corundum-type titanium(III) oxide
functional: r2SCAN+D4
bulk modulus: 234 GPa
experiment: bulk modulus 206.44 GPa (α-Al2O3 type, 296 K, isothermal, Hill average of single-crystal constants, ultrasonic pulse)

palladium cobaltate delafossite
functional: rev-vdW-DF2
bulk modulus: 215 GPa
experiment: bulk modulus 224 GPa (3-layer polytype, powder, high-pressure XRD to 10 GPa)

chalcopyrite ZnGeAs2 [I-42d]
functional: DFT-r2SCAN
bulk modulus: 70 GPa

bcc chromium
functional: DFT-r2SCAN
bulk modulus: 108 GPa
experiment: bulk modulus 160 GPa (298 K)

calcite-type manganese carbonate
functional: BEEF-vdW
bulk modulus: 90 GPa
experiment: bulk modulus 114 GPa (rhodochrosite, 300 K)

3C-SiC [F-43m]
functional: DFT-HSE06
bulk modulus: 233 GPa
experiment: bulk modulus 220 GPa (β)

LaRu4P12 [Im-3]
functional: AM05
bulk modulus: 181 GPa
experiment: bulk modulus 172 GPa (powder, high-pressure synchrotron XRD)

titanite-type CaSi2O5 [C2/c]
functional: r2SCAN+rVV10, Reuss's bound, as under hydrostatic pressure
bulk modulus: 178 GPa
experiment: bulk modulus 178.2 GPa (single crystal, single-crystal X-ray diffraction to 5.9 GPa)

Bi2Ga4O9 [Pbam]
functional: r2SCAN0
bulk modulus: 113 GPa
experiment: bulk modulus 102 GPa (synchrotron powder XRD in diamond anvil cell)

intermetallic CeSn<sub>3</sub> [No. 221]
functional: revPBE
bulk modulus: 55 GPa
experiment: bulk modulus 54 GPa

hexagonal hafnium diboride
functional: DFT-r2SCAN
bulk modulus: 257 GPa
experiment: bulk modulus 222 GPa

PrRu4P12 [Im-3]
functional: PBE0
bulk modulus: 187 GPa
experiment: bulk modulus 207 GPa (filled skutterudite)

rhombohedral B4C [R-3m]
functional: DFT-HSE06
bulk modulus: 240 GPa
experiment: bulk modulus 243 GPa (rhombohedral boron carbide, single crystal, single-crystal synchrotron XRD in diamond anvil cell to 74 GPa)

rock salt silver chloride [No. 225]
functional: DFT-PBEsol
bulk modulus: 57 GPa
experiment: bulk modulus 44.1 GPa (298 K, adiabatic)

YNi2B2C [I4/mmm]
functional: rVV10
bulk modulus: 177 GPa
experiment: bulk modulus 180 GPa (body-centred tetragonal borocarbide, single crystal, resonant ultrasound spectroscopy)

gupeiite (triiron silicide)
functional: PBE+D3
bulk modulus: 220 GPa

α-tungsten monoboride [No. 141]
functional: r2SCAN, Reuss's bound at 300 K
bulk modulus: 350 GPa
experiment: bulk modulus 381 GPa (powder, radial X-ray diffraction in a diamond anvil cell to 36 GPa)

B2 YMg [Pm-3m]
functional: DFT (LDA)
bulk modulus: 46 GPa
experiment: bulk modulus 42 GPa (Voigt average from measured stiffnesses)

A15 triniobium tin [No. 223], using the r²SCAN-relaxed structure
functional: RPA
bulk modulus: 171 GPa
experiment: bulk modulus 160 GPa (300 K)

cubic gallium phosphide, using the r²SCAN-relaxed structure
functional: AFQMC, under hydrostatic pressure
remark: in a supercell of 8 atoms, carried to the infinite crystal by the RPA
bulk modulus: 95 GPa
experiment: bulk modulus 88.7 GPa (zincblende)

B1 tantalum carbide
functional: revPBE
bulk modulus: 317 GPa
experiment: bulk modulus 283 GPa (rock salt, single crystal, from measured single-crystal elastic constants)

β-alumina (NaAl<sub>11</sub>O<sub>17</sub>)
functional: vdW-DF3-opt2
bulk modulus: 156 GPa
experiment: bulk modulus 150 GPa (beta alumina, ceramic, nominal composition)

CrOCl (chromium(III) oxychloride) [No. 59]
functional: HSE06+D3, Reuss's bound, as under hydrostatic pressure
bulk modulus: 30 GPa
experiment: bulk modulus 29 GPa (orthorhombic FeOCl-type layered ambient phase, single crystal, single-crystal x-ray diffraction in diamond anvil cell)

diamond cubic silicon
functional: r2SCAN+rVV10
bulk modulus: 98 GPa
experiment: bulk modulus 99 GPa (experimental reference value)

IrAs<sub>3</sub> (iridium triarsenide) [No. 204]
functional: PET-MAD, Reuss's bound at 300 K, on a structure that the potential relaxed and DFT didn't
bulk modulus: 119 GPa
experiment: bulk modulus 150 GPa (skutterudite)

KCN (potassium cyanide) [No. 59]
functional: SCAN, Reuss's bound, as under hydrostatic pressure
bulk modulus: 17 GPa
experiment: KCN (cubic, Fm-3m): bulk modulus 14.3 GPa (single crystal, 298 K, derived from single-crystal elastic constants)

B27 iron monoboride
functional: vdW-DF2
bulk modulus: 247 GPa
experiment: bulk modulus 248 GPa (powder, X-ray diffraction in a diamond anvil cell to 24 GPa)

rock-salt CaSe [Fm-3m]
functional: PBE+D3
bulk modulus: 53 GPa
experiment: bulk modulus 51 GPa (equation of state)

MgO (magnesium oxide) [No. 225]
functional: AM05
bulk modulus: 154 GPa
experiment: bulk modulus 160 GPa (periclase, isothermal)

intermetallic TiFe [No. 221]
functional: MS2
bulk modulus: 205 GPa

NbSe<sub>3</sub> (niobium triselenide) [No. 11]
functional: AM05
bulk modulus: 16 GPa

gamma-titanium aluminide
functional: DFT-PBE
bulk modulus: 114 GPa
experiment: TiAl (γ, P4/mmm): bulk modulus 110 GPa (298 K)